{"formula": "Ir2TiScCa", "sg": "#119", "xc": "r2SCAN", "G-modulus [GPa]": 36.3, "modulus of elasticity [GPa]": 98.8, "Poisson's ratio σ": 0.36, "crystallographic density Dx [g/cm³]": 8.44, "bulk modulus (K) [GPa]": 117, "universal elastic anisotropy index": 0.69}
{"formula": "BaSrS2", "sg": "P63/mmc", "xc": "r2SCAN+rVV10", "G-modulus [GPa]": 28.6, "modulus of elasticity [GPa]": 72.0, "Poisson's ratio σ": 0.26, "crystallographic density Dx [g/cm³]": 4.06, "bulk modulus (K) [GPa]": 49.2, "universal elastic anisotropy index": 0.14}
{"formula": "Ba2Si3O8", "sg": "P21", "experiment": "Ba2Si3O8 (P21/c): density = 3.93 g/cm³", "xc": "r2SCAN", "G-modulus [GPa]": 34.7, "modulus of elasticity [GPa]": 87.9, "Poisson's ratio σ": 0.27, "crystallographic density Dx [g/cm³]": 3.96, "bulk modulus (K) [GPa]": 62.3, "universal elastic anisotropy index": 0.21}
{"formula": "Ir8Ti", "sg": "#139", "xc": "r2SCAN", "G-modulus [GPa]": 202, "modulus of elasticity [GPa]": 507, "Poisson's ratio σ": 0.26, "crystallographic density Dx [g/cm³]": 20.5, "bulk modulus (K) [GPa]": 349, "universal elastic anisotropy index": 0.34}
{"formula": "ordered Ga1.5Al0.5O3", "sg": "#148", "xc": "r2SCAN", "G-modulus [GPa]": 115, "modulus of elasticity [GPa]": 296, "Poisson's ratio σ": 0.29, "crystallographic density Dx [g/cm³]": 5.90, "bulk modulus (K) [GPa]": 239, "universal elastic anisotropy index": 0.31}
{"formula": "C49 TiSi2", "sg": "Cmcm", "experiment": "density = 3.9 g/cm³ (C49); TiSi2 (C49, Cmcm): Young's modulus = 142 GPa (film, wafer curvature); TiSi2 (Cmcm): Poisson's ratio = 0.27 (film, substrate curvature and X-ray diffraction); TiSi2 (Fddd): shear modulus = 116.9 GPa (single crystal, Hill average of Nakamura's measured elastic constants), bulk modulus = 148.9 GPa (single crystal, Hill average of Nakamura's measured elastic constants)", "xc": "r2SCAN", "G-modulus [GPa]": 116, "modulus of elasticity [GPa]": 270, "Poisson's ratio σ": 0.17, "crystallographic density Dx [g/cm³]": 4.07, "bulk modulus (K) [GPa]": 131, "universal elastic anisotropy index": 0.29}
{"formula": "Ni3CuO4", "sg": "#65", "xc": "r2SCAN+U", "G-modulus [GPa]": 90.2, "modulus of elasticity [GPa]": 235, "Poisson's ratio σ": 0.30, "crystallographic density Dx [g/cm³]": 6.79, "bulk modulus (K) [GPa]": 189, "universal elastic anisotropy index": 0.30}
{"formula": "ordered Nb2Sn0.5Ge0.5C", "sg": "#187", "xc": "r2SCAN", "G-modulus [GPa]": 86.0, "modulus of elasticity [GPa]": 223, "Poisson's ratio σ": 0.30, "crystallographic density Dx [g/cm³]": 8.06, "bulk modulus (K) [GPa]": 183, "universal elastic anisotropy index": 0.78}